[r2SCAN50] Al2 Au2 S1 Se3 (C2): V/N = 23.0 Å3/atom
[r2SCAN] Cs1 H1 O1 (Cmc2_1): V/N = 18.5 Å3/atom
[r2SCAN] B2NP (P-4m2), at 8 GPa: V/N = 8.4 Å3/atom
[r2SCAN] MgZnS2 (P-4m2): V/N = 21.0 Å3/atom
[PBEsol] Al3 Cr1 Ga1 (R-3m): V/N = 17.8 Å3/atom
[PBEsol] Sc6PtAuIn4 (I4/mmm): V/N = 20.5 Å3/atom
[HSE06] As1 Ca1 Ga1 O1 (P6_3mc): V/N = 19.0 Å3/atom
[optPBE-vdW] S5 Se3 Ti1 Zr3 (P3m1): V/N = 24.1 Å3/atom
[HSE06] H3 Na2 Rb1 (Immm), +1.5% uniaxial strain parallel to [001]: V/N = 18.6 Å3/atom
[HISS] Be2SnSiAs4 (I-4), -0.8% biaxial strain in the (110) plane: V/N = 20.0 Å3/atom
[PBEsol] MgAl2O4 spinel (Fd-3m), -1.5% uniaxial strain parallel to [111]: V/N = 9.4 Å3/atom [experiment: unstrained MgAl2O4 (Fd-3m): volume 9.45 Å³/atom (diffraction)]
[MACE-MPA-0 (machine-learned potential)] Au2 Cu4 Pt1 (I4/mmm): V/N = 15.8 Å3/atom